Simulation summary

GePb3C4 (R3m) by optB88-vdW → ΔH_f 1.25 eV per atom
In3AlGa2N6 (No. 157) by DFT (PBEsol) (remark: doubtful: it includes the strain energy of another functional's geometry) → ΔH_f -0.34 eV per atom
CaCu5-type SrCu5 (P6/mmm) by DFT (PBEsol) → unit-cell edge length a 5.182 Å, lattice parameter c 3.952 Å, mass density 7.324 g/cm³, avg. NN distance r_NN 2.564 Å, shortest Sr–X distance (X in the first shell) 2.992 Å, distance from Sr to its farthest first-shell neighbor 3.258 Å [experiment: a = 5.261, c = 4.058 Å (diffraction)]
NdVO3 (No. 221) by DFT (PBEsol) → magnetization M 0.71 Bohr magnetons per atom
HgFeO2 (No. 70) by PBE+U → ΔH_f -0.93 eV per atom
RuNiAl2 (No. 123), -1% (110) biaxial strain by DFT (PBEsol) → unit-cell edge length a 2.965 Å, lattice parameter c 5.616 Å, mass density 7.189 g/cm³, avg. NN distance r_NN 2.507 Å, shortest Al–X distance (X in the first shell) 2.505 Å, distance from Al to its farthest first-shell neighbor 2.965 Å
VZn2Al (No. 123), -3% (100) biaxial strain by PET-MAD-S 1.6 (machine-learned potential) → average volume per atom 13.2 Å³/atom
TiRuO3 (No. 9) by r2SCAN meta-GGA → hole effective mass m_h* harmonically averaged over directions 2.063 m₀, relative energy vs. the R3c polymorph -2.45 meV/atom
zinc-blende Si0.5Ge0.5, +2.4% (110) biaxial strain by PET-OMAD-S (machine-learned potential) → average volume per atom 22.0 Å³/atom
In2Ga5As7 (No. 160), +2% (0001) biaxial strain by DFT (PBE) → average volume per atom 26.2 Å³/atom
Nb6Ni16Ge7 (Fm-3m) by DFT (PBE) → largest atomic spin magnetic moment 0.000 μB
Heusler MnPd2Sb by DFT (PBE) → average volume per atom 16.9 Å³/atom [experiment: volume = 16.48 Å³/atom (diffraction)]
InBN2 (No. 187) by rev-vdW-DF2 → mass density 5.312 g/cm³, avg. NN distance r_NN 1.901 Å, unit-cell edge length a 3.292 Å, average nearest-neighbor distance at the 3-coordinate In site 1.901 Å
ordered CdS0.5Se0.5 (No. 166) by DFT-LDA → average Fermi velocity 3.796 10⁵ m/s
CdI2-type PtSe2, in the PtS2 lattice by HSEsol → calculated energy band gap 0.00 eV [experiment: PtSe2 (1T, P-3m1): band gap = 0.62 eV (film, bilayer, scanning tunneling spectroscopy)]
W by AM05 → B_0 337 GPa [experiment: bulk modulus = 311 GPa (bcc, single crystal, 300 K, adiabatic)]
HfGe3O8 (No. 10), in the HfTi3O8 lattice by DFT (PBE) → calculated energy band gap 0.73 eV
RuAg (P4/mmm) by DFT (PBEsol) → average volume per atom 14.9 Å³/atom
Ta2WS6 (No. 8), +2% (001) biaxial strain by PBE+D3(BJ) → average volume per atom 18.8 Å³/atom
CdI2, 2D form by HSE06@PBE → valence band maximum below the vacuum level 6.84 eV
SrPbRhO4 (No. 107) by DFT (PBEsol) → ΔH_f -1.52 eV per atom
VTi3Si2Ge2 (No. 6), +2.4% (010) biaxial strain, out-of-plane dimension fixed by vdW-DF-cx → DOS within ~0.2 eV of E_F 0.556 states/eV per atom, E_strained − E_unstrained 16.67 meV/atom, ⟨σ_∥⟩ (tension positive) 6.966 GPa
layered double perovskite BaLaCo2O6 by r2SCAN meta-GGA → average volume per atom 11.6 Å³/atom
BeSiN2 (No. 187) by DFT-LDA (remark: doubtful; without LO-TO splitting) → maximum zone-center phonon frequency (no LO-TO splitting) 1068 cm⁻¹
Fe5Ni (No. 187) by PET-OMat-S (machine-learned potential) → minimum optical phonon frequency ω_min at the Γ point (imaginary modes negative) 93.99 cm⁻¹
Na3B2V3O12 (No. 157) by PBE+U → average volume per atom 14.4 Å³/atom
PtAg3 (No. 221), +2.25% (001) biaxial strain by SevenNet-l3i5 (machine-learned potential) → minimum optical phonon frequency ω_min at the Γ point (imaginary modes negative) 95.98 cm⁻¹
SrGeTeS6 (No. 149) by r2SCAN meta-GGA → ΔH_f -0.47 eV per atom
GeSi2C2Sn (Cm) by DFT (PBEsol) → DOS within ~0.2 eV of E_F 0.119 states/eV per atom
PtPd2IrSi4 (No. 6) by DFT (PBE) → DOS within ~0.2 eV of E_F 0.226 states/eV per atom
tetragonal BaTiO3 by WC → average volume per atom 12.7 Å³/atom [experiment: volume = 12.81 Å³/atom (298 K, diffraction)]
TaIrO4 (No. 14), at a pressure of 10 GPa by r2SCAN meta-GGA → calculated energy band gap 0.56 eV